Simulation summary

## the aqueous cleavage of the Ti-N bond of Ti(OH)3-NHTi(OH)3 (a cluster model of the oxidised surface of a nitride of Ti) by OH⁻, 3 further explicit waters, etchant at 1 mol/L, hydrolysis
PBE0-D3(BJ)/SMD//B3LYP-D4 results
remark: this method missed its lab check; the change with temperature is unreliable; the metal has fewer neighbors than in many solids, so may react far more easily than its film; the metal may hold too few waters; ωB97M-V's barriers on metals are below measured ones; forms with a further bridge, which can be much lower, were left out
lg(k/s⁻¹) per bond from Eyring theory at 80 °C and c(etchant) = 1 mol/L: 11.7

## the gas-phase dissociative ionization e⁻ + CF3COF → CF3 + FCO⁺ + 2 e⁻, parent molecule: trifluoroacetyl fluoride
B2GP-PLYP-D3(BJ)//ωB97X-D3(BJ) results
remark: this method's mean absolute error is over its lab check's limit
thermodynamic threshold (T = 0 K): 13.05 eV

## Ta single atom on pristine 1T-phase HfS2 monolayer, free-standing
RPBE on r2SCAN+rVV10 geometries results
remark: the same calculation in r2SCAN+rVV10 missed its lab check; may not be converged
adsorption energy at the most stable site, relative to the isolated atom (positive = bound): 4.68 eV
relative energy of the permeation transition state (reference: isolated atom): -2.29 eV

## orthorhombic Hf0.5Zr0.5O2 capacitor with W(001) electrodes and 6.0 excess oxygen atoms per nm², added O atom (bonded to 4 W at 1.95 to 2.12 Å; in the electrode's outer plane that the polarization points away from) at interstitial O (in the electrode's outer plane that the polarization points away from) in a stack
PBEsol ΔSCF on r2SCAN geometries results
remark: atoms' shifts narrowly missed their lab check; one small model of the interface; the stack has a lower, rebuilt form; the oxide's binding energies are probably too high
oxygen 1s photoelectron binding energy Eb below the Fermi level, calibrated to one experimental reference line: 532.36 eV

## amorphous InGaO_x (In/Ga = 1/5), O atom (neighbours Ga at 1.80 Å (which has 4 O), Ga at 1.85 Å (5 O), Ga at 1.93 Å (5 O)), melt-quench model no. 1, without defects
DFT-r2SCAN results
remark: not checked against measurements; a learned potential made the glass
initial-state O 1s core-level shift (CLS) from the mean O binding energy in the defect-free film: -0.35 eV

## one N atom filling a single Ta vacancy 1.3 Å beneath the Al-terminated (110) facet of Al3Ta, nitrogen relaxes away from the ideal site
rev-vdW-DF2 results
perpendicular height of nitrogen measured from the outermost atoms of the clean surface: 0.03 angstrom
N offset from the lattice site: 1.96 angstrom
shortest N–Al distance: 1.84 angstrom
q_Bader(N): -2.22 e
largest host-lattice atomic displacement u_max: 0.48 angstrom

## loss of one I atom from adsorbed AlCl2I to the surface, forming AlCl2* and I*, on Al-terminated CuAl2(001) (θ phase)
harmonic transition-state theory on rev-vdW-DF2 results
remark: this method missed its lab check on barriers
decadic logarithm of the forward rate coefficient in s⁻¹ at 200 °C: 9.5
decadic logarithm of the forward rate coefficient in s⁻¹ at 300 °C: 10.1
decadic logarithm of the forward rate coefficient in s⁻¹ at 400 °C: 10.4
log10 of the reverse reaction rate per site in s⁻¹ at unit coverages and 300 °C: 10.2
log10 of the probability of reaction per surface impingement from the gas at 300 °C: 0.0

## Al0.67Sc0.33N:P (wurtzite, 8.33% of anion sites substituted), unstressed, one Al32Sc16P4N44 SQS, +P to −P along the lowest unconstrained path located, 48 f.u. switched
DFT-PBEsol results
remark: not checked against measurements
energy barrier for polarization reversal: 56.0 meV per formula unit

## layered hexagonal ZnO alloyed with Mg (33.3% of the cation sublattice), flat layers imposed, εxx = εyy = +3% referred to the wurtzite phase's (0001) plane, one SQS realization, Zn32Mg16O48
DFT-PBEsol results
remark: not checked against measurements
relative energy with respect to the wurtzite film: 64.0 meV per formula unit

## wurtzite GaN with Mg on 16.7% of the cation sites and Zr on 16.7% of the cation sites, (0001) film at -2% biaxial strain, one quasi-random Ga32Mg8Zr8N48 cell
r2SCAN+rVV10 results
remark: the same calculation in HSE06 missed its lab check
theoretical Eg (counting any defect levels): 2.16 eV

## LaCuSb2 (P4/nmm), r²SCAN geometry
DFT-r2SCAN results
remark: without dispersion, so weakly bound layers or chains may lie too far apart
resistivity–mean free path product for transport along a, constant-λ approximation: 15.5 ×10⁻¹⁶ Ω m²
(ρ₀λ)_c, constant mean free path: 126 ×10⁻¹⁶ Ω m²
ρλ (constant λ, from direction-averaged σ): 21.9 ×10⁻¹⁶ Ω m²

## YGaI (P-3m1)
DFT-r2SCAN results
remark: without dispersion, so weakly bound layers or chains may lie too far apart
unit cell dimension a: 4.180 angstrom
cell parameter along the c axis: 11.802 angstrom
expt.: a = 4.179, c = 11.434 Å (experimental cell quoted from ICSD 417149)

## a-InGaZnO4 obtained at a quenching rate of 3 K ps⁻¹, Zn atom (bonded to 4 O; 3.81 Å from the defect) at interstitial H (charge -1; as a hydroxyl; nearest metals Ga at 2.4 Å, Zn at 2.5 Å, Ga at 2.5 Å, Zn at 2.7 Å and Zn at 2.8 Å)
DFT-r2SCAN results
remark: not checked against measurements; a learned potential made the glass; it may ionize in a larger cell; metals trap two of the electrons, and in HSE06 such forms are almost never as stable as charge +1; includes a lasting rearrangement of the glass; without the cell's charged background, about 0.2 eV higher per unit of positive charge; with the core hole its sign may differ
initial-state Zn 1s core-level shift (CLS) from the mean Zn binding energy in the defect-free film: -0.10 eV
initial-state ΔBE(Zn 1s) vs. the same atom without the defect: -0.07 eV

## isolated neutral Cs–Ir atom pair, lowest state found, impact parameter b = 0, vs. Ecm
scalar-relativistic MP2 results
remark: not checked against measurements; less sure, as one determinant describes the pair poorly
r_min(E = 1000 eV): 0.771 angstrom
r_min(E = 3000 eV): 0.568 angstrom

## diamond(111) with each topmost C atom bonded to one H atom, band of the Mo-Cl stretch of Cl bonded to Mo (mixed with the skeletal bend at Mo bonded to C, Cl and two O; one mode per cell) at the reacting site after the step C-H* + MoO2Cl2 → C-MoO2Cl* + HCl, 0.9 nm² per periodic cell
rev-vdW-DF2 results
remark: the product may have lower forms
band position (harmonic approximation): 407 cm-1

## Al adatom on Al/Pt-terminated fluorite PtAl2(110), unreconstructed surface
RPBE results
remark: not checked against measurements; this ideal face wouldn't be stable in equilibrium
effective formation energy (stoichiometric bulk reference, 300 °C): -0.37 eV

## unmodified molybdenum (110), ordered monolayer of the thiol C18H38S (R-SH → RS* + ½ H2, R = octadecyl), 4.77 × 10¹⁴ molecules/cm², 1 per cell
rev-vdW-DF2 results
no. of gauche bonds in tails: 0 per cell
⟨N_bonds⟩ (molecule–surface): 3 per molecule
average adsorbate–substrate bond length d(S–Mo): 2.48 angstrom

## O vacancy near the a-HfO2/monolayer-MoS2 interface, at a depth of 3.1 Å in amorphous HfO2 from interface 1, 3-fold coordinated by Hf
HSE06+D3(BJ) results
remark: one site in one model; one charge is only metastable; a lower structure may be missing; this method missed its lab check
vertical level above valence band of monolayer MoS2 (charge +1 to +2): 1.03 eV
E_relax after vertical transition (+1 → +2): 1.10 eV
total mass-weighted displacement, +2/+1: 5.5 amu^½ Å

## ZnTe (zinc telluride), Cl-for-Te substitution (ClTe)
DD-RSH-CAM results
remark: spin-orbit coupling matters here, and is left out; this method missed its lab check
(+/−) transition level above the valence band: 2.01 eV
(+/−) transition level below the conduction band: 0.80 eV

## rhombohedral barium titanate (R3m), Al at an interstitial site (Al_i), each chemical potential set to the energy per atom of the pure element
r2SCAN with HSE06 band edges results
remark: a lower state may be missing; not checked against measurements
defect formation enthalpy with the Fermi energy at midgap: -1.02 eV
thermodynamically stable charge state at EF = E_VBM + Eg/2: 3 e

## splitting of a free SiCl2Br molecule into neutral SiCl2 and Br fragments
B2GP-PLYP-D3(BJ)//ωB97X-D3(BJ) results
remark: not checked against measurements
BDE(0 K): 2.17 eV

## amorphous In-Ga-Zn oxide (In:Ga:Zn = 10:1:1), In atom (bonded to 6 O; 3.05 Å from the defect) at an O vacancy holding two H (charge 0; as two H on metals; the missing O was bonded to 4 In; nearest metals In at 2.1 Å, In at 2.2 Å, In at 2.3 Å, In at 2.3 Å and In at 3.4 Å)
LAK on r2SCAN geometries results
remark: such values missed their lab check, which had only other elements; a learned potential made the glass
¹¹⁵In quadrupolar coupling constant C_Q: 244 MHz

## reaction chain-C6* → CCCCC* + C* on Al/Sc-terminated Al3Sc(111), chain-C6: a chain of bare carbon atoms
RPBE//rev-vdW-DF2 results
remark: the surface itself rearranges
forward activation barrier from the adsorbed reactant: 1.71 eV

## otherwise H-covered 4H-SiC(000-1), reaction SiCl2(g) + CH3* → CH2(SiHCl2)* (insertion in a surface bond) at a surface C atom, a neighbouring C bears H, 0.98 nm² cell
transition-state theory on HSE06-D3(BJ)//r2SCAN+rVV10 results
remark: not checked against measurements
decadic logarithm of the rate per available site in 1/s, from the gas phase over the barrier, at 1 Torr and 1100 °C: -3.4
decadic logarithm of the rate per available site in 1/s, from the gas phase over the barrier, at 1 Torr and 1350 °C: -2.5
decadic logarithm of the rate per available site in 1/s, from the gas phase over the barrier, at 1 Torr and 1600 °C: -1.8
lg(k/s⁻¹), adsorbed state → TS, at 1100 °C: 5.5
lg(k/s⁻¹), adsorbed state → TS, at 1350 °C: 6.6

## addition channel of the gas-phase MoO2F2 + H2 reaction leading to MoH(O)(OH)F2
ωB97M-V//ωB97X-D3(BJ) results
remark: not checked against measurements
ΔH_rxn at 298 K: 45.0 kJ/mol
reaction free energy ΔG at 100 °C and 1 bar: 84.0 kJ/mol
reaction free energy ΔG at 200 °C and 1 bar: 94.7 kJ/mol
reaction free energy ΔG at 300 °C and 1 bar: 105.5 kJ/mol
reaction free energy ΔG at 400 °C and 1 bar: 116.2 kJ/mol

## dehydrated amorphous SiO2 with strained, exposed Si sites and 1.4 free OH/nm², O atom (bonded to H and C; donating an H bond to O) of intact adsorbed CF3COOH, at a coverage of 0.69/nm²
PBEsol ΔSCF on r2SCAN+rVV10 geometries results
remark: its lab check passed, but had no case like this; one small patch, and a learned potential made the glass; the surface is metastable, as it has a lower form; at best metastable, as a reacted form is lower; less sure, as electrons probably drifted into a level that the hole pulls down
O 1s core-electron binding energy (CEBE) from the adsorbate-free substrate's vacuum level on a scale anchored to one measured line: 540.97 eV
binding energy offset of the oxygen 1s photoemission peak from the substrate's own peak: 2.80 eV

## gas-phase ion-pair formation e⁻ + InMe2(SiMe3) → InMe2⁻ + SiMe3⁺ + e⁻
ωB97M-V//ωB97X-D3(BJ) results
remark: not checked against measurements
thermodynamic threshold (T = 0 K): 7.53 eV

## wurtzite AlN(0001) capacitor with short-circuited W(110) electrodes, thickness 12 cation planes, bcc-W strained in plane to the ferroelectric, atomically sharp interfaces, monodomain
r2SCAN+rVV10 results
remark: the same calculation in HSE06 missed its lab check
φBn at the interface where P points from the electrode into the film: 2.09 eV
φBn at the interface where P points from the film into the electrode: 2.97 eV
φBp at the interface where P points from the electrode into the film: 2.85 eV
p-type Schottky barrier with polarisation pointing towards the interface: 1.98 eV

## interstitial hydrogen near the interface between amorphous ZrO2 and the underlying amorphous SiO2, host a-SiO2, depth from interface 1: 0.8 Å, bonded neighbors: 1 O at q = +1, 1 Zr at q = -1
DFT-r2SCAN results
remark: one site in one model; a metastable level in HSE06; includes a wider rearrangement of the stack; the H stays a proton, with its electrons on the stack's own atoms; not converged with the cell's size; the same calculation in HSE06 missed its lab check
0/-1 CTL referenced to the VBM of amorphous ZrO2: 1.94 eV

## perovskite-phase SrHfO3 with 2 niobium substituted for hafnium and 1 strontium vacancy for every 8 formula units, lowest-energy config. found, stress = 0, SG P1, pseudocubic a ≤ b ≤ c
DFT-PBEsol results
remark: not checked against measurements; the cell is polar, so this may be a frozen ferroelectric's response; includes local shifts around the defects
ionic polarization calculated from formal charges: 4.1 μC/cm²

## amorphous InZnO_x (In/Zn = 1/5), O atom (bonded to 2 In and 1 Zn; to 2 In and 2 Zn without the defect; 1.91 Å from the defect) at an O vacancy holding two H (charge +2; as one H on metal and a hydroxyl; the missing O was bonded to 3 In; nearest metals In at 2.1 Å, In at 2.2 Å, In at 2.9 Å, Zn at 3.5 Å and In at 3.6 Å)
DFT-r2SCAN results
remark: not checked against measurements; a learned potential made the glass; without the cell's charged background, about 0.2 eV higher per unit of positive charge; with the core hole its sign may differ
initial-state O 1s core-level shift (CLS) from the mean O binding energy in the defect-free film: 0.00 eV
initial-state ΔBE(O 1s) vs. the same atom without the defect: 0.03 eV

## TiN (Fm-3m), Pt migration by the vacancy mechanism, on N's site, paired with a vacancy of N
DFT-r2SCAN results
q_Bader(Pt) at the transition state: -1.42 e
m_Pt at the TS: 0.0 μB
transition-state relaxation volume: 22.3 Å3
closest Pt-Ti contact in the saddle-point configuration: 2.32 angstrom
closest Pt-N contact in the saddle-point configuration: 2.94 angstrom